HSE06 hybrid DFT gives SrCa4O5 (C2/m) a cell parameter a of 11.43 angstrom, a b of 3.442 angstrom, a length of lattice vector c of 8.453 angstrom, a density of 3.762 g/cm^3, a nearest-neighbor distance averaged over all atoms of 2.380 angstrom and a conventional unit cell angle β of 119.5 °.
r2SCAN meta-GGA gives a fluorine dopant on an oxygen site (site 1 of 4) in LiScAs$_{2}$O$_{7}$ (C2) (sublattice concentration 1/21) a cell parameter a of 6.901 angstrom, a b of 8.562 angstrom, a length of lattice vector c of 4.904 angstrom, an average distance from the dopant site to its 2 nearest neighbors of 1.959 angstrom and a volumetric strain based on volume per atom of 2.139 %.
r2SCAN meta-GGA predicts that a lithium dopant on a germanium site in chalcopyrite cadmium germanium diarsenide (10% Li substitution) has a cell parameter a of 5.921 angstrom, a length of lattice vector c of 11.52 angstrom, an average distance from the dopant site to its 4 nearest neighbors of 2.470 angstrom and a volumetric strain based on volume per atom of -0.059 %.
HSE06 hybrid DFT gives Tl$_{2}$ZnSnSe$_{4}$ (I$\bar{4}$2m) a cell parameter a of 8.197 angstrom, a length of lattice vector c of 6.681 angstrom, a density of 6.723 g/cm^3, a nearest-neighbor distance averaged over all atoms of 2.731 angstrom and a min. internuclear distance of 2.524 angstrom.
r2SCAN meta-GGA gives Cd$_{4}$ZnSeTe$_{4}$ (I$\bar{4}$m2) a cell parameter a of 4.508 angstrom and a length of lattice vector c of 32.01 angstrom.
DFT (PBEsol) predicts that cubic CaSiO3 perovskite (Pm-3m) has a cell parameter a of 3.571 angstrom.
r2SCAN meta-GGA gives an aluminum dopant on a silicon site (site 2 of 2) in CaSi$_{3}$ (I4/mmm) (sublattice concentration 1/48) a cell parameter a of 7.221 angstrom, a length of lattice vector c of 11.38 angstrom, an average distance from the dopant site to its 5 nearest neighbors of 2.617 angstrom and a volumetric strain based on volume per atom of 0.112 %.
r2SCAN meta-GGA gives W substituting for Sc (12-fold site) in Sc4PdIn3 (P4/mmm) (6.25% W) a cell parameter a of 3.258 angstrom, a length of lattice vector c of 15.77 angstrom, an average distance from the dopant site to its 12 nearest neighbors of 3.092 angstrom and a volumetric strain based on volume per atom of -1.607 %.
r2SCAN meta-GGA predicts that a chromium dopant on an iron site (12-fold site) in Fe$_{2}$Ge (P$\bar{6}$2m) (sublattice concentration 1/18) (remark: doubtful: the cells may differ in a second way, such as a distortion that only some of them made, so their differences needn't come from the stated change) has a cell parameter a of 6.600 angstrom, a length of lattice vector c of 3.038 angstrom, an average distance from the dopant site to its 12 nearest neighbors of 2.700 angstrom and a volumetric strain based on volume per atom of 1.432 %.
r2SCAN meta-GGA predicts that a silver dopant on a platinum site in Sc$_{4}$Pt$_{2}$PdCu (R$\bar{3}$m) (sublattice concentration 1/8) has a cell parameter a of 4.639 angstrom, a length of lattice vector c of 22.74 angstrom, an average distance from the dopant site to its 8 nearest neighbors of 2.892 angstrom and a volumetric strain based on volume per atom of 0.760 %.
r2SCAN meta-GGA predicts that RbSnSe2S (P-1) has a cell parameter a of 6.923 angstrom, a b of 7.285 angstrom and a length of lattice vector c of 7.927 angstrom.
r2SCAN meta-GGA gives Ti$_{5}$In$_{2}$ (C2/m) a cell parameter a of 9.831 angstrom, a b of 3.899 angstrom and a length of lattice vector c of 6.678 angstrom.
DFT (PBEsol) predicts that MnCuGa (P$\bar{6}$2m) has a cell parameter a of 6.977 angstrom and a length of lattice vector c of 2.715 angstrom.
r2SCAN meta-GGA predicts that a silicon dopant on an antimony site in In$_{4}$P$_{2}$AsSb (P$\bar{4}$m2) (sublattice concentration 1/4) has a cell parameter a of 4.282 angstrom, a length of lattice vector c of 12.29 angstrom, an average distance from the dopant site to its 4 nearest neighbors of 2.595 angstrom and a volumetric strain based on volume per atom of -1.601 %.
r2SCAN meta-GGA gives an arsenic dopant on a nickel site in L12 trinickel silicide (sublattice concentration 1/24) a cell parameter a of 3.484 angstrom, an average distance from the dopant site to its 12 nearest neighbors of 2.498 angstrom and a volumetric strain based on volume per atom of 1.727 %.
r2SCAN meta-GGA predicts that a carbon dopant on an oxygen site (5-fold site) in KBa$_{3}$Ru$_{2}$O$_{9}$ (P$\bar{3}$m1) (sublattice concentration 1/18) (remark: not the ground state) has a cell parameter a of 5.864 angstrom, a length of lattice vector c of 7.947 angstrom, a d$_{avg}$ (doped site to nearest atom) of 1.670 angstrom and a volumetric strain based on volume per atom of 2.258 %.
r2SCAN meta-GGA gives a hafnium dopant on a niobium site in Ti$_{2}$NbSn (P4$_{2}$/mmc) (sublattice concentration 1/8) a cell parameter a of 5.289 angstrom, a length of lattice vector c of 5.229 angstrom, an average distance from the dopant site to its 2 nearest neighbors of 2.724 angstrom and a volumetric strain based on volume per atom of 0.787 %.
r2SCAN meta-GGA predicts that Ga4Al2N5P (Cm) has a cell parameter a of 12.13 angstrom, a b of 3.270 angstrom and a length of lattice vector c of 7.764 angstrom.
r2SCAN meta-GGA gives a manganese dopant on a titanium site in calcite-type titanium(III) borate (R$\bar{3}$c) (sublattice concentration 1/8) a cell parameter a of 4.672 angstrom, a length of lattice vector c of 14.92 angstrom, an average distance from the dopant site to its 6 nearest neighbors of 2.171 angstrom and a volumetric strain based on volume per atom of 0.671 %.
r2SCAN meta-GGA gives Ge substituting for Al in CaAlTaO5 (C2/c) (1 in 4) a cell parameter a of 6.749 angstrom, a b of 8.962 angstrom, a length of lattice vector c of 7.393 angstrom, an average distance from the dopant site to its 4 nearest neighbors of 1.760 angstrom and a volumetric strain based on volume per atom of 0.710 %.
r2SCAN+D3(BJ) predicts that Pt$_{3}$SSe$_{3}$Te$_{2}$ (Cm) has a cell parameter a of 12.20 angstrom, a b of 3.813 angstrom and a length of lattice vector c of 8.479 angstrom.
r2SCAN meta-GGA gives Th3P4-type Pa$_{3}$As$_{4}$ a cell parameter a of 8.562 angstrom.
r2SCAN meta-GGA gives Ga substituting for Cd in AgCuCdSiSe4 (I-4) (1 in 4) a cell parameter a of 5.842 angstrom, a length of lattice vector c of 11.19 angstrom, an average distance from the dopant site to its 4 nearest neighbors of 2.626 angstrom and a volumetric strain based on volume per atom of -0.287 %.
r2SCAN meta-GGA gives IrRh$_{2}$Pt (R$\bar{3}$m) a cell parameter a of 2.719 angstrom, a length of lattice vector c of 26.69 angstrom, a density of 17.29 g/cm^3, a nearest-neighbor distance averaged over all atoms of 2.683 angstrom and a min. internuclear distance of 2.672 angstrom.
HSE06+D3 gives In$_{2}$Sb$_{2}$SeS (Pm) a cell parameter a of 6.688 angstrom, a b of 4.022 angstrom, a length of lattice vector c of 7.604 angstrom, a density of 4.972 g/cm^3, a nearest-neighbor distance averaged over all atoms of 2.639 angstrom and a mean bond length at the Se site for 3-fold coordination of 2.642 angstrom.
r2SCAN+rVV10 predicts that a beryllium dopant on an arsenic site (6-fold site) in alpha-arsenic(III) telluride (C2/m) (8.33% Be substitution) has a cell parameter a of 14.84 angstrom, a b of 3.924 angstrom, a length of lattice vector c of 10.01 angstrom, an average distance from the dopant site to its 6 nearest neighbors of 2.763 angstrom and a volumetric strain based on volume per atom of -0.415 %.
HSE06 hybrid DFT gives a manganese dopant on an iron site in LiFeAl$_{2}$O$_{6}$ (C2/m) (sublattice concentration 1/5) (remark: not the ground state) a cell parameter a of 4.833 angstrom, a b of 8.422 angstrom, a length of lattice vector c of 5.473 angstrom, an average distance from the dopant site to its 6 nearest neighbors of 1.873 angstrom and a volumetric strain based on volume per atom of 0.406 %.
r2SCAN meta-GGA gives InGaN$_{2}$ (P$\bar{4}$m2) a cell parameter a of 3.342 angstrom and a length of lattice vector c of 9.570 angstrom.
r2SCAN+D3(BJ) gives Hf$_{3}$TiSe$_{4}$Te$_{4}$ (P3m1) a cell parameter a of 3.806 angstrom and a length of lattice vector c of 25.88 angstrom.
r2SCAN meta-GGA predicts that Sr3ScRhO6 (R-3c) has a cell parameter a of 9.681 angstrom and a length of lattice vector c of 11.04 angstrom.
DFT (PBEsol) gives elpasolite cesium sodium lanthanum chloride a cell parameter a of 10.91 angstrom, a density of 3.279 g/cm^3, a nearest-neighbor distance averaged over all atoms of 2.947 angstrom and a mean bond length at the Cl site for 2-fold coordination of 2.727 angstrom. Experimentally, it has a = 10.992 Å (X-ray powder diffraction). Experimentally, Cs2NaLaCl6 (elpasolite, Fm-3m) has a density of 3.26 g/cm³ (single crystal, Ce-doped).
r2SCAN+rVV10 predicts that Pt3SSe2Te3 (Cm) has a cell parameter a of 12.21 angstrom, a b of 3.878 angstrom and a length of lattice vector c of 8.453 angstrom.